{"compound": "SnSi2O6", "space_group": "#21", "system": "C222 chemical order, 33% hetero-pairs", "method": "rigid-ion Morse (force field)", "average volume per atom [Å³ per atom]": 16.5}
{"compound": "post-perovskite CaPtO3", "experimental value": "volume 11.40 Å³/atom (diffraction)", "method": "r²SCAN", "average volume per atom [Å³ per atom]": 11.5}
{"compound": "FeMnO3", "space_group": "#11", "system": "under 4 GPa", "method": "MACE-MPA-0 (machine-learned potential)", "average volume per atom [Å³ per atom]": 10.9}
{"compound": "LaMn2", "space_group": "#227", "method": "r2SCAN+rVV10", "remark": "not the ground state", "average volume per atom [Å³ per atom]": 20.9}
{"compound": "TaZrCoSi2", "space_group": "#12", "method": "PBEsol", "average volume per atom [Å³ per atom]": 14.7}
{"compound": "TiPt8", "space_group": "I4/mmm", "system": "+0.5% uniaxial strain along [001]", "experimental value": "unstrained TiPt8 (I4/mmm): volume 14.96 Å³/atom (diffraction)", "method": "r²SCAN", "average volume per atom [Å³ per atom]": 15.2}
{"compound": "AlMnNi2C", "space_group": "#123", "method": "r²SCAN", "average volume per atom [Å³ per atom]": 11.0}
{"compound": "ZrTiPd2Si2", "space_group": "R3m", "method": "HSEsol", "average volume per atom [Å³ per atom]": 17.2}
{"compound": "Rh4Ru", "space_group": "#166", "method": "r²SCAN", "average volume per atom [Å³ per atom]": 13.7}
{"compound": "Ga3AlN4", "space_group": "P3m1", "system": "-0.8% uniaxial strain along [0001]", "method": "r²SCAN", "average volume per atom [Å³ per atom]": 11.1}
{"compound": "Hf5ScRh4", "space_group": "#123", "method": "PET-OMat-S (machine-learned potential)", "average volume per atom [Å³ per atom]": 18.5}
{"compound": "CaCu4In", "space_group": "#216", "system": "under 4 GPa", "method": "PET-OMAD-S (machine-learned potential)", "average volume per atom [Å³ per atom]": 14.6}
{"compound": "Y2Sc2O", "space_group": "#123", "system": "under 8 GPa", "method": "r²SCAN", "average volume per atom [Å³ per atom]": 19.9}
{"compound": "PdIn2Br4Cl2", "space_group": "I4/mmm", "method": "r²SCAN", "average volume per atom [Å³ per atom]": 28.6}
{"compound": "Tl2VSCl5", "space_group": "#107", "system": "(001)-plane biaxial strain: +2%", "method": "PET-OMat-S (machine-learned potential)", "average volume per atom [Å³ per atom]": 27.8}
{"compound": "PdAgSn6", "space_group": "R-3", "method": "PBEsol", "average volume per atom [Å³ per atom]": 24.3}
{"compound": "MnCo4Fe4", "space_group": "I4/mmm", "method": "r²SCAN", "remark": "doubtful: it relaxed to a cell whose proportions differ from the given one's by over 8%", "average volume per atom [Å³ per atom]": 11.7}
{"compound": "Mn3Al2B2", "space_group": "#65", "system": "opposite spins on successive (100) layers", "method": "PBEsol", "average volume per atom [Å³ per atom]": 9.8}
{"compound": "TaNbSe", "space_group": "#74", "method": "rVV10", "average volume per atom [Å³ per atom]": 19.8}
{"compound": "Cs2GeClBr3", "space_group": "#71", "system": "(001)-plane biaxial strain: -2%", "method": "r²SCAN", "average volume per atom [Å³ per atom]": 36.4}
{"compound": "Au6In5Bi", "space_group": "R32", "system": "+1.5% uniaxial strain along [1-100]", "method": "HSE06", "average volume per atom [Å³ per atom]": 23.1}
{"compound": "Ge7Si2C", "space_group": "#160", "method": "SOGGA", "average volume per atom [Å³ per atom]": 19.7}
{"compound": "Ni7Al", "space_group": "I4/mmm", "method": "EAM (force field)", "average volume per atom [Å³ per atom]": 11.4}
{"compound": "C14H12O8S4", "space_group": "P-1", "system": "+0.5% uniaxial strain along [001]", "experimental value": "unstrained C14H12O8S4 (P-1): volume 11.43 Å³/atom (100 K, diffraction)", "method": "r2SCAN+D4", "average volume per atom [Å³ per atom]": 11.2}
{"compound": "YZnSb", "space_group": "#194", "method": "r²SCAN", "average volume per atom [Å³ per atom]": 23.1}
{"compound": "PtCu3", "space_group": "#221", "system": "(110)-plane biaxial strain: +1%", "method": "r²SCAN", "average volume per atom [Å³ per atom]": 12.6}
{"compound": "FeCu", "space_group": "#123", "method": "LDA", "average volume per atom [Å³ per atom]": 10.8}
{"compound": "Si7C", "space_group": "#6", "system": "(100)-plane biaxial strain: +1%", "method": "GFN1-xTB (tight binding)", "average volume per atom [Å³ per atom]": 19.2}
{"compound": "Zn2Cd2SSeTe2", "space_group": "#38", "system": "(001)-plane biaxial strain: -2.4%", "method": "Stillinger-Weber (force field)", "average volume per atom [Å³ per atom]": 26.6}
{"compound": "Cd2Ge3O8", "space_group": "C2/m", "system": "-2.4% uniaxial strain along [100]", "method": "r²SCAN", "average volume per atom [Å³ per atom]": 11.3}
{"compound": "CaMnO3", "space_group": "Cmcm", "method": "MACE-MPA-0 (machine-learned potential)", "average volume per atom [Å³ per atom]": 17.1}
{"compound": "NbTe4", "space_group": "#124", "system": "+1.5% uniaxial strain parallel to [001]", "experimental value": "unstrained NbTe4 (P4/mcc): volume 28.88 Å³/atom (diffraction)", "method": "PBEsol", "average volume per atom [Å³ per atom]": 28.6}